Computed values

compound; space group; system; method; remark; result; lab value
PtCu2Al; F-43m; -; r²SCAN; -; V/N 13.1 A^3/atom; -
Ga2AlN3; P3m1; +3% uniaxial strain along [0001], other dimensions held; vdW-DF3-opt1; -; calculated minimum direct band gap 1.953 eV; Ga2AlN3 (alloy, P63mc): band gap = 4.09 eV (film, photoluminescence peak)
Hg2Ge2Bi3As; C2; -; r²SCAN; -; "mass per unit volume 8.166 g/cm3; mean NN distance 2.635 angstrom; cell length a 13.66 angstrom; cell parameter along the b axis 6.354 angstrom; unit cell dimension c 6.516 angstrom; conventional unit cell angle β 116.1 deg"; -
ScTi2N; Cmmm; -; r²SCAN; -; V/N 15.1 A^3/atom; -
strontium zinc oxide; R-3m, #166; -; GGA-PBEsol; -; bulk modulus K 65 GPa; -
In3AsSb2; P3m1; -; DFT-LDA; -; V/N 31.7 A^3/atom; -
LiNaGa2S4; I-4; -; GGA-PBEsol; -; "hole effective mass (harmonic mean over directions) 0.677 m_0; arithmetic mean of the Voigt and Reuss shear moduli 15.04 GPa; VRH Young's modulus 40.23 GPa; elastic stiffness c11 71.13 GPa; elastic stiffness c12 29.34 GPa; elastic stiffness c13 36.87 GPa"; -
ordered InGa0.5Al0.5O3; P-6m2, #187; -; r²SCAN; without LO-TO splitting; top zone-centre optical mode 743 cm⁻¹; -
Na2LaO6I; R-3, #148; -; GGA-PBEsol; -; calculated Eg 2.62 eV; -
rock-salt strontium oxide; -; -; WC; -; calculated minimum direct band gap 3.256 eV; smallest direct gap = 5.79 eV (NaCl type, single crystal, 2 K, direct gap at X point)
Au2AgZn; P4mm, #99; -; vdW-DF2; -; E_form -0.06 eV atom⁻¹; -
Na2TaBiO6; R3; +1.6% biaxial strain in the (10-10) plane, other dimensions held; r²SCAN; without LO-TO splitting; top zone-centre optical mode 798 cm⁻¹; -
C2I4S2; P21/c, #14; -; GW (G₀W₀@PBEsol); -; calculated Eg 2.43 eV; -
Rb2Ag2SeTe; P-6m2; -2% biaxial strain in the (10-10) plane; vdW-DF3-opt2; -; wavenumber of the lowest-lying optical phonon at the Brillouin zone centre (negative if imaginary) 42.51 cm⁻¹; -
ordered Hf0.5Ti0.5Au; P4mm, #99; under biaxial strain of -2.25% in the (001) plane; GGA-PBEsol; -; wavenumber of the lowest-lying optical phonon at the Brillouin zone centre (negative if imaginary) 104.7 cm⁻¹; -
Au2Cu2InSn; I4mm, #107; -; DFT-LDA; -; V/N 17.2 A^3/atom; -
27R-silicon carbide; -; under uniaxial strain of +1.5% in the [1-100] direction; r²SCAN; -; wavenumber of the lowest-lying optical phonon at the Brillouin zone centre (negative if imaginary) 102.5 cm⁻¹; -
Al3BNP3; Cm, #8; -; MACE-MPA-0 (machine-learned potential); -; V/N 15.8 A^3/atom; -
Be2ZnSe3; Cc, #9; -; rSCAN; -; calculated Eg 3.09 eV; -
Mn3Pd2; P4/mmm, #123; -; GGA-PBEsol; "not the ground state; doubtful"; V/N 13.6 A^3/atom; -
AgCuZnSiS4; I-4, #82; -; PET-OMAD-S (machine-learned potential); -; "elastic stiffness c44 38.06 GPa; Poisson's ratio (Hill) 0.344; longitudinal sound speed in the polycrystalline material 5.204 km s⁻¹; aggregate shear-wave velocity VS 2.537 km s⁻¹; Debye temperature (elastic) 319.0 K"; -
platinum(II) sulfide; P42/m, #84; under biaxial strain of -0.75% in the (001) plane; HSE; -; V/N 16.9 A^3/atom; unstrained PtS (P42/mmc): volume = 18.36 Å³/atom (diffraction)
titanium ditelluride; Fd-3m, #227; -; vdW-DF2; -; V/N 31.5 A^3/atom; TiTe2 (P-3m1): volume = 26.76 Å³/atom (diffraction)
TaW2MoCo2; Fmm2; -; r²SCAN; -; electrical resistivity at 300 K 69.4 μΩ·cm; -